DFT results

[HSEsol] As2Se3, isolated sheet: theoretical band-gap energy = 2.56 eV
[PBE0@PBE] ordered Sn0.5Ge0.5N(010) slab in Ima2, No. 46, 3.9 Å film: theoretical band-gap energy = 2.61 eV
[r²SCAN+D4] ordered Al0.5In0.5GaZnO4 in C2/m, No. 12: theoretical band-gap energy = 2.97 eV
[r²SCAN+D3(BJ)-ATM] ordered Al0.125In0.25Ga0.625As in I-4m2, No. 119: theoretical band-gap energy = 0.77 eV
[r²SCAN+D3(BJ)-ATM] Rb2SnBr3Cl3 in Fmm2, No. 42: theoretical band-gap energy = 2.04 eV; vs expt.: Rb2SnBr3Cl3 (alloy, Fm-3m): optical gap 3.14 eV (diffuse reflectance)
[HSE06@PBE] chalcopyrite MgSiN2(110) slab, 9.8 Å film: theoretical band-gap energy = 3.87 eV; vs expt.: bulk MgSiN2 (Pna21): band gap 5.6 eV (X-ray emission and absorption)
[PBEsol] ordered In0.6Al0.4P0.4As0.6 in Cm, No. 8: theoretical band-gap energy = 0.47 eV
[r²SCAN+rVV10] ordered Ge0.5Si0.5O2(110) slab in I41md, No. 109, 6.5 Å film: theoretical band-gap energy = 3.81 eV
[HSE06+D3(BJ)] La2O2Te in I4/mmm, No. 139: theoretical band-gap energy = 2.91 eV
[PBEsol] MgSn3O4, sheet: theoretical band-gap energy = 2.60 eV
[GW (G0W0@PBEsol)] ScInGaAlO6 in R3, No. 146: theoretical band-gap energy = 4.81 eV
[LDA] YTi2Ga4 in I4/mmm, (101) surface, 8.3 Å film: theoretical band-gap energy = 0.00 eV
[HSE06] W2MoSi6 in C222, No. 21: theoretical band-gap energy = 0.36 eV
[PBE+D3(BJ)] AuTl2 in I4/mcm, No. 140: theoretical band-gap energy = 0.00 eV; vs expt.: band gap 0 eV (CuAl2 type (C16), metastable, a metal, no gap)
[LDA] Ti2HfCN2 in I4/mmm, No. 139: theoretical band-gap energy = 0.00 eV
[LDA] NiH in Fm-3m: theoretical band-gap energy = 0.00 eV
[PBE] ordered Sn0.5Ge0.5(0001) slab in P-6m2, No. 187, 7.2 Å film, hydrogen-capped: theoretical band-gap energy = 0.00 eV
[PBE] MgZnCd4O6 in C2: theoretical band-gap energy = 0.18 eV
[PBE] CrPS4, sheet: theoretical band-gap energy = 0.88 eV
[PBE] HfNiSi2(100) slab in Pmn21, No. 31, 7.7 Å film: theoretical band-gap energy = 0.00 eV
[r²SCAN+rVV10] HfPtS4 in P2/m, No. 10, isolated sheet, 3 layers (remark: doubtful: the cells may differ in a second way, such as a distortion that only some of them made, so their differences needn't come from the stated change): theoretical band-gap energy = 1.03 eV
[AM05] PbSi2Ge3(010) slab in Imm2, No. 44, 6.1 Å film: theoretical band-gap energy = 0.00 eV
[HSE06@PBE] CaBe2P2 in C2/m: theoretical band-gap energy = 1.48 eV
[LDA] ordered In0.5Ga0.25Al0.25Sb0.75As0.25 in Pmm2, No. 25: theoretical band-gap energy = 0.00 eV
[HSE06@PBE] diamond (C), (110)-oriented surface, 15.1 Å film, hydrogen-capped: theoretical band-gap energy = 2.71 eV; vs expt.: bulk C (diamond, Fd-3m): band gap 5.4 eV (298 K)
[RPBE] ordered W0.2Mo0.8(110) slab in I4/m, No. 87, 9.9 Å film: theoretical band-gap energy = 0.00 eV
[PBE] Ti3Ta2NbC6 in C2/m, (100) surface, 4.7 Å film: theoretical band-gap energy = 0.00 eV
[PBE] CdMnS2(11-20) slab in R3m, No. 160, 4.1 Å film (remark: not the ground state): theoretical band-gap energy = 0.64 eV; vs expt.: bulk Mn0.5Cd0.5S (alloy): optical gap 2.24 eV (powder, direct-gap plot, (αhν)^2, diffuse reflectance Tauc plot)
[PBE] 4H-Cu in P63/mmc, (0001) surface, 14.7 Å film: theoretical band-gap energy = 0.00 eV; vs expt.: bulk Cu (Fm-3m): band gap 0 eV (a metal, no gap)
[PBE0@PBE] beta-GaS in P63/mmc, No. 194, isolated sheet, 1 layer: theoretical band-gap energy = 4.00 eV; vs expt.: GaS (hexagonal layered, P63/mmc): optical gap 3.02 eV (few layers, film, 2 layers, UV-visible absorption spectroscopy)
[HSE06] hexagonal Na3Sb(0001) slab, 4.7 Å film: theoretical band-gap energy = 1.11 eV; vs expt.: Na3Sb (hexagonal, Na3As type, P63/mmc): band gap 1.1 eV (n-type)
[HSE06@PBE] ordered Mg0.5Zn0.5O(11-20) slab in R-3m, No. 166, 7.5 Å film: theoretical band-gap energy = 2.62 eV; vs expt.: Mg0.5Zn0.5O (alloy): band gap 4.5 eV (film)